We ran DFT (r2SCAN) on BeLa2Sb2Se [P-6m2] and found that its ΔHf is -0.88 eV per atom.
When Zr2V3W4Mo [Cmm2] (+3% uniaxial strain along [010]) is calculated with LAK, the electronic DOS in a window of about ±0.2 eV centered on the Fermi energy is 0.870 states/eV per atom.
We ran DFT (PBE) on Al2PSb [P-4m2] and found that its a is 4.138 angstrom, its cell length c is 5.872 angstrom, its D_calc is 3.413 g/cm³, its average nearest-neighbor distance is 2.493 angstrom, its smallest first-neighbour distance of aluminum is 2.446 angstrom and its longest Al–neighbour distance in the first coordination sphere is 2.635 angstrom.
When ordered Hf0.5Ti0.5S2 [P2/m] ([010], [001] shear strain component = +0.75%) is calculated with PBE+D3(BJ) (remark: without LO-TO splitting), the highest optical phonon frequency at Γ is 347 cm^-1.
We ran LAK on FeNiSbBr [P3m1] (remark: doubtful) and found that its computed energy band gap is 0.00 eV.
When Mn2Co [Fmmm] is calculated with PET-OMat-S (machine-learned potential), the lowest Γ-point phonon frequency excluding acoustic modes (imaginary reported as negative) is 77.93 cm^-1.
When ordered InP0.5Sb0.5 [P3m1] is calculated with DFT (PBE), the average volume per atom is 31.3 Å3/atom.
We ran SevenNet-l3i5 (machine-learned potential) on ordered Zr0.25Ti0.75O2 [Cmmm] (remark: without LO-TO splitting) and found that its highest optical phonon frequency at Γ is 756 cm^-1.
When Sr2PbSnO6 [P4/mmm] is calculated with DFT (PBEsol), the D_calc is 6.941 g/cm³, the average nearest-neighbor distance is 2.218 angstrom, the a is 4.147 angstrom, the cell length c is 8.307 angstrom and the average Sr-site bond length (12 nearest neighbors) is 2.934 angstrom.
When WTi3O8 [C2/m] ((001) in-plane biaxial strain of +2%) is calculated with DFT (PBEsol), the electronic DOS in a window of about ±0.4 eV centered on the Fermi energy is 0.560 states/eV per atom.
We ran PW91 on SnGeBi2Te5 [P1] (ordered P1 structure with 56% unlike-atom pairs) and found that its average volume per atom is 34.7 Å3/atom.
We ran PET-OMAD-S+D3(BJ) (machine-learned potential) on Sc2GaAl3N6 [P3m1] and found that its Hill shear modulus is 166.5 GPa, its Young's modulus (Voigt–Reuss–Hill average) is 403.3 GPa, its second-order elastic constant C11 is 492.2 GPa, its second-order elastic constant C12 is 125.0 GPa, its second-order elastic constant C13 is 85.16 GPa and its second-order elastic constant C33 is 520.3 GPa.
When Ti4AlN3 [P6_3/mmc] (-1.2% uniaxial deformation along [11-20]) is calculated with DFT (PBE), the cell length c is 23.54 angstrom, the D_calc is 4.777 g/cm³, the average nearest-neighbor distance is 2.179 angstrom, the smallest first-neighbour distance of aluminum is 2.834 angstrom, the longest Al–neighbour distance in the first coordination sphere is 2.991 angstrom and the mean transverse normal strain is 0.276 %. Measurements on unstrained Ti4AlN3 (P63/mmc) find c = 23.381 Å (powder, X-ray diffraction) and a density of 4.76 g/cm³ (theoretical density from lattice parameters).
When Al4SbPAs2 [Pm] (+1.5% uniaxial strain along [001]) is calculated with DFT (PBE), the computed smallest direct gap is 0.664 eV.
When palladium silicide (Pd2Si) [I4/mmm] is calculated with DFT (PBE), the ΔHf is -0.62 eV per atom. Experiment gives Pd2Si (P-62m) a formation enthalpy of -240 kJ/mol (298 K).
We ran DFT (PBEsol) on CoNiGeSi [Pmn2_1] and found that its average volume per atom is 12.2 Å3/atom.
We ran DFT (PBEsol) on PdPtGe2 [P4mm] (input geometry: Pmm2, No. 25) and found that its ΔHf is -0.45 eV per atom.
We ran WC on 1:2 ordered perovskite barium magnesium niobate (P = 7.5 GPa) and found that its me* is 0.68 m₀.
When ordered Hf0.5Ti0.5O2 [I4_1/amd] (using the HfSiO4 cell parameters) is calculated with DFT (PBE), the computed energy band gap is 4.13 eV. As measured, Hf0.5Ti0.5O2 (orthorhombic, Pbcn) has an optical gap of 3.42 eV (film, as deposited, indirect allowed transition, XPS Hf:Ti 0.48:0.52, optical absorption).
We ran MACE-MPA-0 (machine-learned potential) on Ca2OsH6 [Fm-3m] and found that its average volume per atom is 10.6 Å3/atom.
When Bi3Fe3S8 [R-3m] is calculated with MACE-MPA-0 (machine-learned potential), the Hill shear modulus is 24.91 GPa, the Young's modulus (Voigt–Reuss–Hill average) is 64.36 GPa, the second-order elastic constant C11 is 76.42 GPa, the second-order elastic constant C12 is 27.01 GPa, the second-order elastic constant C13 is 40.20 GPa and the second-order elastic constant C33 is 109.2 GPa.
When ordered Ga0.5Al0.5N [I4_1/amd] is calculated with PW91 (remark: doubtful: it includes the strain energy of another functional's geometry), the energy relative to the P2/m phase is 0.09 meV atom⁻¹.
We ran PBE+U on Na2CrOF4 [Cmcm] and found that its a is 3.670 angstrom, its unit-cell edge length b is 11.84 angstrom and its cell length c is 10.92 angstrom.
We ran rigid-ion Morse (force field) on Ba2ZrTiO6 [P4/mmm] (+0.8% uniaxial deformation along [001]) and found that its E_strain is 0.676 meV atom⁻¹ and its σ (uniaxial, tension positive) is 1.936 GPa.
We ran r2SCAN+rVV10 on L12 Pt3Zn and found that its average volume per atom is 14.7 Å3/atom. Experiment gives it a volume of 14.75 Å³/atom (diffraction).
We ran DFT (PBEsol) on hexagonal InGaO3 [P63/mmc] and found that its lowest Γ-point phonon frequency excluding acoustic modes (imaginary reported as negative) is 82.20 cm^-1, its direction-averaged optical dielectric constant is 4.545 and its isotropically averaged refractive index n(λ → ∞) is 2.132.
We ran DFT (r2SCAN) on YOs3Pb2 [P6/mmm] (P = 3 GPa) and found that its electronic DOS in a window of about ±0.2 eV centered on the Fermi energy is 1.208 states/eV per atom.
When Mg2ZrTiO6 [I4/m] is calculated with DFT (PBE), the computed energy band gap is 2.52 eV.
When cubic perovskite BaRuO3 [Pm-3m] is calculated with DFT (PBEsol), the D_calc is 7.594 g/cm³, the average nearest-neighbor distance is 2.150 angstrom, the a is 3.971 angstrom and the average Ba-site bond length (12 nearest neighbors) is 2.808 angstrom. Experiment gives it a = 4.006 Å (powder X-ray diffraction).
We ran DFT (LDA) on Ga5AlSb6 [Pm] (remark: doubtful: the gap is so narrow that the bands may be inverted) and found that its me* is 0.02 m₀.
When niobium diarsenide (NbAs2) [C2/m] (initial structure: C2) is calculated with PET-MAD-S 1.6 (machine-learned potential), the Hill shear modulus is 72.76 GPa, the Young's modulus (Voigt–Reuss–Hill average) is 179.2 GPa and the energy relative to the C2/m phase is 0.00 meV atom⁻¹.
We ran DFT (PBEsol) on a sheet of RuNiF6 (remark: not the ground state) and found that its ionization potential is 6.88 eV.